DFT results

With HSE06, we obtain for TlBiTe2 (R3m) a calculated band gap of 0.9 eV.
Calculations on Cd5ZnSeS3Te2 (Cm, #8) with HSE06 yield a mean nearest-neighbour (NN) distance of selenium for a coordination number of 4 of 2.668 Å and a mean nearest-neighbour (NN) distance of sulfur for a coordination number of 4 of 2.557 Å.
Calculations on Ag2SnGeBr6 (R3, #146) (-1.5% uniaxial strain along [0001]) with r2SCAN (remark: without LO-TO splitting) yield a maximum zone-center phonon frequency (no LO-TO splitting) of 203 cm-1.
With r2SCAN, we obtain for Mg6SeTe5 (R3, #146) (+1% biaxial strain in the (10-10) plane) (remark: without LO-TO splitting) a maximum zone-center phonon frequency (no LO-TO splitting) of 275 cm-1.
Calculations on Ag3Cu (Pmm2) with PBEsol (remark: without LO-TO splitting) yield a maximum zone-center phonon frequency (no LO-TO splitting) of 199 cm-1.
Calculations on Ti2Ru3Al (P4/mmm, #123) (+1.2% biaxial strain in the (001) plane) with MS-B86bl (remark: doubtful) yield a density of states within about 0.2 eV of the Fermi energy of 0.449 states/eV per atom.
With PBEsol, we obtain for Pt4Ag (I4/m, #87) (on the lattice of Pt4Cu) (remark: without LO-TO splitting) a maximum zone-center phonon frequency (no LO-TO splitting) of 223 cm-1.
Calculations on Ca2Sn3O8 (C2/m) (-1% uniaxial strain along [010]) with DD-r2SCANH yield a calculated band gap of 5.8 eV.
With PBEsol, we obtain for SrYAuSTe2 (Cmcm, #63) (remark: without LO-TO splitting) a maximum zone-center phonon frequency (no LO-TO splitting) of 226 cm-1.
With TM, we obtain for In2Al2PSb3 (Pmm2, #25) a me* of 0.15 m0.
Calculations on Hf2SnPtS8 (C2/m) with GLLB-SC (remark: doubtful) yield an orientationally averaged effective hole mass (harmonic average) of 0.764 m0.
With r2SCAN, we obtain for WMoRu2 (P4/mmm, #123) (remark: without LO-TO splitting) a maximum zone-center phonon frequency (no LO-TO splitting) of 218 cm-1.
With HSE06, we obtain for Ti3NbN (Pm-3m, #221) a density of states within about 0.4 eV of the Fermi energy of 0.438 states/eV per atom.
Calculations on Zr4GaGeC2 (P-6m2, #187) with PET-OMAD-S (machine-learned potential) yield an isotropic shear modulus μ (Hill approximation) of 84.27 GPa, a VRH Young's modulus of 208.0 GPa, an elastic tensor component C11 of 237.6 GPa, an elastic tensor component C12 of 75.21 GPa, an elastic tensor component C13 of 79.61 GPa and an elastic tensor component C33 of 228.8 GPa.
Calculations on SrZn2F6 (C2/m) with PBEsol yield a calculated lowest direct band-gap energy E_dir of 4.736 eV.
With MACE-MPA-0 (machine-learned potential), we obtain for Cu5Ag (F-43m, #216) a cell volume per atom of 13 A^3/atom.
With r2SCAN, we obtain for SnSb2Te4 (R-3m, #166) (-2.4% biaxial strain in the (0001) plane) a calculated band gap of 0.3 eV.
With SCAN+rVV10, we obtain for PdAgO2 (Pmna) a cell volume per atom of 13 A^3/atom.
Calculations on Li2ZnGeS4 (I-42m, #121) with PBEsol yield a cell volume per atom of 19 A^3/atom. Measurements on Li2ZnGeS4 (Pc) find a volume of 19.84 Å³/atom (296 K, diffraction).
With r2SCAN+D3(BJ)-ATM, we obtain for AgAlTe2 (silver aluminum telluride) (R-3m, #166) a cell volume per atom of 29 A^3/atom. As measured, AgAlTe2 (I-42d) has a volume of 29.31 Å³/atom (diffraction).
With r2SCAN, we obtain for ZnSc2GeN4 (I-4, #82) (remark: without LO-TO splitting) a maximum zone-center phonon frequency (no LO-TO splitting) of 700 cm-1.
Calculations on RbIF (I4/mmm, #139) with PBEsol yield a lowest ω_opt(Γ) (< 0 if imaginary) of 38.71 cm-1.
Calculations on Sr4Sb2O (I4mm) with PBEsol yield a mass density of 4.869 g/cc, an average distance from each atom to its closest neighbor of 2.837 Å, a lattice constant a of 4.918 Å, a c-axis length of 17.20 Å and an average nearest-neighbor distance at the 9-coordinate Sb site of 3.451 Å.
Calculations on Ba2CuAgCd2S5 (Cm, #8) (+2.25% biaxial strain in the (001) plane) with PBEsol yield a lowest ω_opt(Γ) (< 0 if imaginary) of 37.13 cm-1.
Calculations on Lu3Al (Pm-3m, #221) with PET-OMAD-S (machine-learned potential) yield an isotropic shear modulus μ (Hill approximation) of 42.55 GPa, a VRH Young's modulus of 105.8 GPa, an elastic tensor component C11 of 119.7 GPa, an elastic tensor component C12 of 43.25 GPa, an elastic tensor component C44 of 45.72 GPa and a Poisson's ratio (Voigt–Reuss–Hill average) of 0.243.
Calculations on MgS (magnesium sulfide) (P3m1, #156) with HSE06 yield a calculated lowest direct band-gap energy E_dir of 4.530 eV.
Calculations on InGa5TlSb7 (R3m, #160) with HSE06 yield a cell volume per atom of 31 A^3/atom.
Calculations on ScKSe2 (R3m, #160) with optB88-vdW (remark: doubtful: it includes the strain energy of another functional's geometry) yield a ΔHf of -1.7 eV/atom.
With r2SCAN, we obtain for NaBaAgPbSe4 (I-4, #82) a ΔHf of -1.0 eV/atom.
Calculations on chalcopyrite copper gallium diselenide with HSEsol yield a cell volume per atom of 21 A^3/atom. As measured, it has a volume of 21.76 Å³/atom (293 K, diffraction).
With MACE-MPA-0 (machine-learned potential), we obtain for NiAgCu3Al2 (Cm, #8) a ΔHf of -0.2 eV/atom.
With HSE06, we obtain for NbNi2 (Cmcm, #63) (-0.8% biaxial strain in the (001) plane) (remark: doubtful) a density of states within about 0.2 eV of the Fermi energy of 0.344 states/eV per atom, an elastic strain energy of 2.511 meV atom⁻¹ and an average in-plane normal stress (+ tensile, − compressive) of -3.814 GPa.